DFT results

At the GGA-PBEsol level, rock-salt ZrN [Fm-3m] shows an electron-phonon resistivity at 300 K along the direction of highest conductivity of 11.10 micro-ohm cm, a ρ_max/ρ_min over crystal directions of 1.00, a phonon contribution to the electrical resistivity at 77 K (Ziman formula) of 0.92 micro-ohm cm, a phonon-limited temperature coefficient of resistivity α (300 K) of 0.436 % per K, a Drude transport lifetime τ_tr at T = 300 K of 5.5 fs and a plasma frequency (PBEsol) of 8.92 eV. When ZrN (Fm-3m) is measured, the plasma energy is 8.08 eV (film, Drude-Lorentz fit to a published dielectric function).
According to r²SCAN, TiV2AlC2 (titanium vanadium aluminum carbide) [P6_3/mmc] has an electron-phonon resistivity at 300 K along the direction of highest conductivity of 12.69 micro-ohm cm, a ρ_max/ρ_min over crystal directions of 4.37, a ρ_ph(77 K) from Ziman's formula with r2SCAN of 0.85 micro-ohm cm, a phonon-limited temperature coefficient of resistivity α (r2SCAN, 300 K) of 0.509 % per K, an electron transport lifetime τ_tr at 300 K (Drude model, r2SCAN) of 23.8 fs and a r2SCAN plasma frequency of 3.47 eV.
At the GGA-PBEsol level, the Pd-Cd compound PdCd [P4/mmm] shows an electron-phonon resistivity at 300 K along the direction of highest conductivity of 2.10 micro-ohm cm, a ρ_max/ρ_min over crystal directions of 1.98, a phonon contribution to the electrical resistivity at 77 K (Ziman formula) of 0.61 micro-ohm cm, a phonon-limited temperature coefficient of resistivity α (300 K) of 0.348 % per K, a Drude transport lifetime τ_tr at T = 300 K of 31.5 fs and a plasma frequency (PBEsol) of 7.04 eV.
At the GGA-PBEsol level, ZrTiFe4 [F-43m] shows an electron-phonon resistivity at 300 K along the direction of highest conductivity of 34.77 micro-ohm cm, an average current spin polarisation with electron–phonon scattering alone of 38 %, an absolute value of the average spin polarisation of the phonon-limited current of 38 % and a maximum spin polarization of the phonon-limited current over all directions of 38 %.
According to GGA-PBEsol, the Fe-Pd-Au compound Fe4Pd3Au [I4/mmm] has an electron-phonon resistivity at 300 K along the direction of highest conductivity of 3.38 micro-ohm cm, an average current spin polarisation with electron–phonon scattering alone of 87 %, an absolute value of the average spin polarisation of the phonon-limited current of 87 % and a maximum spin polarization of the phonon-limited current over all directions of 89 %.
According to r²SCAN, the Hf-Bi compound HfBi [P4/nmm] has an electron-phonon resistivity at 300 K along the direction of highest conductivity of 22.67 micro-ohm cm, a ρ_max/ρ_min over crystal directions of 3.28, a ρ_ph(77 K) from Ziman's formula with r2SCAN of 6.38 micro-ohm cm, a phonon-limited temperature coefficient of resistivity α (r2SCAN, 300 K) of 0.342 % per K, an electron transport lifetime τ_tr at 300 K (Drude model, r2SCAN) of 9.1 fs and a r2SCAN plasma frequency of 4.27 eV.
At the r²SCAN level, Nd2SbO [P4/nmm] shows an electron-phonon resistivity at 300 K along the direction of highest conductivity of 31.39 micro-ohm cm.
According to r²SCAN, Ag5TlSe (silver thallium selenide) [P4/nmm] has an electron-phonon resistivity at 300 K along the direction of highest conductivity of 10.19 micro-ohm cm, a ρ_max/ρ_min over crystal directions of 17.80, a ρ_ph(77 K) from Ziman's formula with r2SCAN of 3.16 micro-ohm cm, a phonon-limited temperature coefficient of resistivity α (r2SCAN, 300 K) of 0.343 % per K, an electron transport lifetime τ_tr at 300 K (Drude model, r2SCAN) of 22.1 fs and a r2SCAN plasma frequency of 3.86 eV.
According to GGA-PBEsol, Sc2ZnB6 (scandium zinc boride) [Pbam] has an electron-phonon resistivity at 300 K along the direction of highest conductivity of 8.33 micro-ohm cm, a ρ_max/ρ_min over crystal directions of 4.96, a phonon contribution to the electrical resistivity at 77 K (Ziman formula) of 0.74 micro-ohm cm, a phonon-limited temperature coefficient of resistivity α (300 K) of 0.540 % per K, a Drude transport lifetime τ_tr at T = 300 K of 22.0 fs and a plasma frequency (PBEsol) of 3.58 eV.
According to GGA-PBEsol, the Mg-Fe-Co compound MgFeCo2 [Fm-3m] has an electron-phonon resistivity at 300 K along the direction of highest conductivity of 9.93 micro-ohm cm, an average current spin polarisation with electron–phonon scattering alone of 81 %, an absolute value of the average spin polarisation of the phonon-limited current of 81 % and a maximum spin polarization of the phonon-limited current over all directions of 81 %.
According to GGA-PBEsol, PbSc3Te6 [C2/m] has an electron-phonon resistivity at 300 K along the direction of highest conductivity of 33.44 micro-ohm cm, a ρ_max/ρ_min over crystal directions of 71.63, a phonon contribution to the electrical resistivity at 77 K (Ziman formula) of 9.59 micro-ohm cm, a phonon-limited temperature coefficient of resistivity α (300 K) of 0.352 % per K, a Drude transport lifetime τ_tr at T = 300 K of 18.1 fs and a plasma frequency (PBEsol) of 2.32 eV.
At the r²SCAN level, Na2BaO (sodium barium oxide) [P4/nmm] shows an electron-phonon resistivity at 300 K along the direction of highest conductivity of 6.87 micro-ohm cm, a ρ_max/ρ_min over crystal directions of 22.72, a ρ_ph(77 K) from Ziman's formula with r2SCAN of 1.89 micro-ohm cm, a phonon-limited temperature coefficient of resistivity α (r2SCAN, 300 K) of 0.353 % per K, an electron transport lifetime τ_tr at 300 K (Drude model, r2SCAN) of 35.2 fs and a r2SCAN plasma frequency of 3.71 eV.